Calculations on Pt₄LiTe₄ (P3̄m1) with r2SCAN+D4 yield a bulk elastic modulus of 60 GPa. Calculations on Ni₁₀KGe₅ (P4/m) with DFT (r2SCAN) yield a bulk elastic modulus of 64 GPa. Calculations on AlNdCaO₄ (Cmmm) with DFT (r2SCAN) yield a bulk elastic modulus of 173 GPa. Calculations on RuBaGeO (P4/nmm) with r2SCAN+rVV10 yield a bulk elastic modulus of 108 GPa. With DFT (r2SCAN), we obtain for thortveitite-type In₂Si₂O₇ a bulk elastic modulus of 171 GPa. With DFT (r2SCAN), we obtain for Ni4VW3O16 (C2) a bulk elastic modulus of 179 GPa. With DFT (r2SCAN), we obtain for CuCoS2 (I-42d) a bulk elastic modulus of 84 GPa. With DFT (r2SCAN), we obtain for Mn3ScN4 (I4/mmm) a bulk elastic modulus of 200 GPa. With r2SCAN+U, we obtain for VO₂ (P1̄) a bulk elastic modulus of 168 GPa. Experiment gives VO2 (monoclinic M1, P21/c) a bulk modulus of 194 GPa (single crystal, 300 K, single-crystal XRD equation of state). Calculations on Be₅Sb₂Te₄ (Pnma) with r2SCAN+rVV10 yield a bulk elastic modulus of 59 GPa. Calculations on BeRh₄Mg₈B₂₃ (Pm) with DFT (r2SCAN) yield a bulk elastic modulus of 186 GPa. With DFT (r2SCAN), we obtain for Co₅₉Mn₂₀ (I4̄) a bulk elastic modulus of 181 GPa. With DFT (r2SCAN), we obtain for BaCoN (Pnma) a bulk elastic modulus of 57 GPa. With DFT-PBEsol, we obtain for Ti₅ScN₄ (P1̄) a bulk elastic modulus of 197 GPa. Calculations on MoNbAs₂S₄ (P2₁/c) with DFT-PBEsol yield a bulk elastic modulus of 46 GPa. With r2SCAN+rVV10, we obtain for HfS₂ (Pnma) a bulk elastic modulus of 43 GPa. As measured, HfS2 (P-3m1) has a bulk modulus of 31.9 GPa. Calculations on kesterite ZnAg₂SiSe₄ with DFT (r2SCAN) yield a bulk elastic modulus of 57 GPa. With r2SCAN+rVV10, we obtain for InLaSrS₄ (P2₁) a bulk elastic modulus of 43 GPa. With r2SCAN+rVV10, we obtain for Y3NTe3 (Pnma) a bulk elastic modulus of 51 GPa. With r2SCAN+rVV10, we obtain for CaCs₇Te₅F₂₃ (P1̄) a bulk elastic modulus of 22 GPa. With r2SCAN+U, we obtain for Ti₂AlNi₁₂CsO₁₈ (C2/m) a bulk elastic modulus of 99 GPa. With r2SCAN+rVV10, we obtain for Ru₂TaZr (Fm3̄m) a bulk elastic modulus of 227 GPa. Calculations on ZrGeSi (Fdd2) with DFT (r2SCAN) yield a bulk elastic modulus of 127 GPa. Calculations on Cd4SeS3 (I-42m) with DFT (r2SCAN) yield a bulk elastic modulus of 58 GPa. Calculations on ZnMg₃Se₄ (P4̄3m) with r2SCAN+rVV10 yield a bulk elastic modulus of 54 GPa. Calculations on SnAs2O7 (P21/c) with DFT (r2SCAN) yield a bulk elastic modulus of 37 GPa. Calculations on Nb₁₃KO₃₃ (P1) with DFT (r2SCAN) yield a bulk elastic modulus of 156 GPa. Calculations on PbIr₈ThSr₂Ge₆Si₂ (P4/mmm) with DFT-PBEsol yield a bulk elastic modulus of 134 GPa. Calculations on Ta₂Ti₁₈O₄₁ (C2) with r2SCAN+U yield a bulk elastic modulus of 199 GPa. With r2SCAN+rVV10, we obtain for GeSeS (I2₁2₁2₁) a bulk elastic modulus of 25 GPa. Calculations on WNi5Cu3 (Pmmn) with DFT (r2SCAN) yield a bulk elastic modulus of 219 GPa. Calculations on TaCu₆O₈Cl (Fm3̄m) with r2SCAN+U+rVV10 yield a bulk elastic modulus of 176 GPa.